Simulation summary

crystal  space group  case  functional  remark  result  experiment
alpha-GeSe  Pnma, #62  free-standing 2D crystal, 1 layer  PBE  -  ionization energy 4.5 eV  GeSe (orthorhombic (GeS-type, Pnma)): ionisation energy 5.47 eV (photoemission)
ThSbTe(100) surface  P4/nmm, #129  6.6 Å film  r2SCAN+SOC  -  work function Φ 3.7 eV  -
In3AsSb2  I-4m2  (100) surface, 4.5 Å film  LAK  -  ionization energy 4.9 eV  -
SnSSe  P3m1, #156  free-standing 2D crystal, 3 layers  BLYP+D3  doubtful  CBM depth below vacuum 5.2 eV  -
MgScGe2  Amm2  (010) surface, 4.0 Å film  PBEsol  -  DOS near E_F (about ±0.2 eV) 0.778 states/eV per atom  -
CsTlClBr  P4mm  (110) surface, 13.7 Å film  HSE06@PBE  -  calculated energy band gap 4.1 eV  -
Sc₃Lu₂N₅(010) surface  Immm, #71  4.6 Å film  PET-OMAD-S+D3(BJ) (machine-learned potential)  -  surface formation energy 1.8 J/m²  -
ZnCd₂S₂Se(112̄0) surface  P3m1, #156  4.1 Å film  PBE  -  ionization energy 6.0 eV  -
CrMo₃N₄(112̄0) surface  P6̄m2, #187  5.6 Å film  PBE  doubtful  work function Φ 4.2 eV  -
Sb₆STe₈  C2/m, #12  free-standing 2D crystal, 2 layers  PBE+D3(BJ)  -  ionization energy 4.7 eV  -
AuNa₂(100) surface  I4/mcm, #140  7.4 Å film  PET-MAD-S 1.6 (machine-learned potential)  -  surface formation energy 0.4 J/m²  -
TiOBr  Pmmn, #59  free-standing 2D crystal, 2 layers  r2SCAN+D3(BJ)  -  DOS near E_F (about ±0.2 eV) 0.515 states/eV per atom  -
Hf2Ti2AlN3  P63/mmc  As substituting for N (next to 6 Hf), 16.7% As  LDA (VWN)  -  DOS near E_F (about ±0.4 eV) 0.364 states/eV per atom  -
C15 Laves phase BaPd2  Fd-3m  neutral Pd vacancy, 24-atom cell  PBEsol  -  DOS near E_F (about ±0.4 eV) 0.283 states/eV per atom  -
B20 RhSi  P2₁3, #198  -  PBE  -  cell parameter a 4.717 Å  a = 4.675 Å (FeSi type (B20), X-ray diffraction)
MgSiN₂(112̄0) surface  P3m1, #156  9.3 Å film  PBEsol  -  CBM depth below vacuum 3.0 eV  -